MgZn2AsClI2 (space group Pm); Hartree-Fock; computed energy gap: 8.46 eV
Ni2AgAl3 (space group P2/m, no. 10); PBEsol+DMFT; largest persistent d-electron local moment in the paramagnet: 0.034 Bohr magnetons; max. d-shell μ_inst: 0.927 Bohr magnetons; quasiparticle mass enhancement factor m*/mb: 1.112
ZnAl2Te4 (space group Fd-3m); r2SCAN meta-GGA; formation enthalpy: -0.49 eV/atom
Sn2HfGeN4 (space group Cm, no. 8); r2SCAN+D3(BJ); formation enthalpy: -0.46 eV/atom
SrCaLi2Sn2 (space group P-3m1); r2SCAN meta-GGA; frequency of the lowest Γ-point optical mode (negative values denote imaginary frequencies): 70.28 cm^-1
Al2Tl2SSe3 (space group P3m1, no. 156); MACE-MPA-0 (machine-learned potential); atomic volume: 23.9 Å^3/atom
V5Pt (space group Cmmm), on the lattice of Ta5Pt; r2SCAN meta-GGA (remark: doubtful); total magnetic moment per atom: 0.11 μB/atom
Zr2AuCu (space group Cmmm, no. 65); r2SCAN+rVV10; near-Fermi-level density of states (DOS, window half-width ≈ 0.2 eV): 0.888 states/eV per atom; ⟨vF⟩: 5.278 10⁵ m/s
HfPtSSe3 (space group P3m1, no. 156), +1.5% biaxial strain in the (0001) plane; rMGGAC; computed energy gap: 0.84 eV
CsCu3S2 (space group C2/m, no. 12); r2SCAN meta-GGA; atomic volume: 19.6 Å^3/atom
KBaSb (space group F-43m, no. 216); r2SCAN meta-GGA (remark: doubtful); conduction-band effective mass: 0.25 m_e
Ca3EuSn8 (space group P-3m1); PET-OMat-S (machine-learned potential); atomic volume: 30.8 Å^3/atom
alpha-vanadia (space group Pmmn, no. 59), -1.5% biaxial strain in the (100) plane; r2SCAN+rVV10; energy difference ΔE with respect to the unstrained lattice: 2.523 meV/atom; mean in-plane stress (negative in compression): -2.261 GPa
WCo2 (space group Cmcm, no. 63); HSE06 hybrid DFT; formation enthalpy: 0.59 eV/atom
LaPd4Au (space group Cmmm, no. 65); HSE06 hybrid DFT; computed energy gap: 0.00 eV
LaSc3S4 (space group Pm-3m), -0.75% biaxial strain in the (001) plane; r2SCAN meta-GGA; near-Fermi-level density of states (DOS, window half-width ≈ 0.2 eV): 0.562 states/eV per atom; energy difference ΔE with respect to the unstrained lattice: 1.745 meV/atom; mean in-plane stress (negative in compression): -1.920 GPa
ZnHfS3 (space group R-3c, no. 167); DFT-LDA; polycrystalline transverse sound velocity: 2.521 km s⁻¹; ΘD (elastic): 312.7 K
Ba2LaRuO6 (space group R-3), +1.5% biaxial strain in the (0001) plane; HLE17 (remark: not the ground state); maximum local spin moment: 2.127 Bohr magnetons [experimental value: unstrained Ba2LaRuO6 (P-1): ordered moment = 1.96 μB (powder, for Ru, neutron diffraction)]
ferroelectric orthorhombic hafnium dioxide, -2% uniaxial strain along [010]; GGA-PBEsol; energy difference ΔE with respect to the unstrained lattice: 4.560 meV/atom; σ (uniaxial, tension positive): -6.353 GPa
BaMg2AuAg (space group Fmm2, no. 42); GGA-PBEsol; computed energy gap: 0.00 eV
AlCoF6 (space group R-3); MACE-MPA-0 (machine-learned potential); frequency of the lowest Γ-point optical mode (negative values denote imaginary frequencies): 78.65 cm^-1
Zn3SeTe2 (space group I-4m2, no. 119); DFT-LDA; ΘD (elastic): 234.2 K
SiGe (space group P21), -1% uniaxial strain along [100]; r2SCAN meta-GGA; computed energy gap: 1.11 eV [experimental value: Si0.5Ge0.5 (alloy, amorphous): optical gap = 1.45 eV (film, hydrogenated a-Si,Ge:H, about 50 at.% Ge, glow discharge, Tauc plot)]
Mg2In2I3BrCl2 (space group Fmmm, no. 69); r2SCAN meta-GGA; formation enthalpy: -1.28 eV/atom
KPbF3 (space group Pmmn, no. 59); HSE06+BSE; electron–hole binding energy of the lowest direct excitonic state: 1.313 eV; energy of the first bright exciton: 4.016 eV; refractive index n at 589 nm with electron-hole interaction: 1.814
fluorite-type nickel disilicide; r2SCAN meta-GGA; frequency of the lowest Γ-point optical mode (negative values denote imaginary frequencies): 318.1 cm^-1; electron-phonon coupling parameter: 0.274; 300 K electron mean free path: 13.97 nm
SrBiF5 (space group C2/c, no. 15); GGA-PBEsol; conduction-band effective mass: 1.35 m_e
ordered Li3Sb0.5As0.5 (space group P-3m1, no. 164), 2 + 2 superlattice; GGA-PBEsol; ε(0): 12.7
ordered CaAs0.25P2.75 (space group P1, no. 1); GGA-PBEsol; directionally averaged hole effective mass (harmonic mean): 0.514 m_e; arithmetic mean of the Voigt and Reuss shear moduli: 24.59 GPa; Hill-averaged Young's modulus: 59.56 GPa; Poisson's ratio (Hill): 0.211; isotropic aggregate VP: 4.862 km s⁻¹
AgAsO3 (space group C2/m, no. 12); r2SCAN meta-GGA (remark: without LO-TO splitting); top zone-centre optical mode: 742 cm^-1
Mo2Al (space group P-3m1, no. 164); MACE-MPA-0 (machine-learned potential); atomic volume: 15.4 Å^3/atom
Cd3Zn2S4Te (space group R3m, no. 160); HSE06 hybrid DFT; computed energy gap: 1.16 eV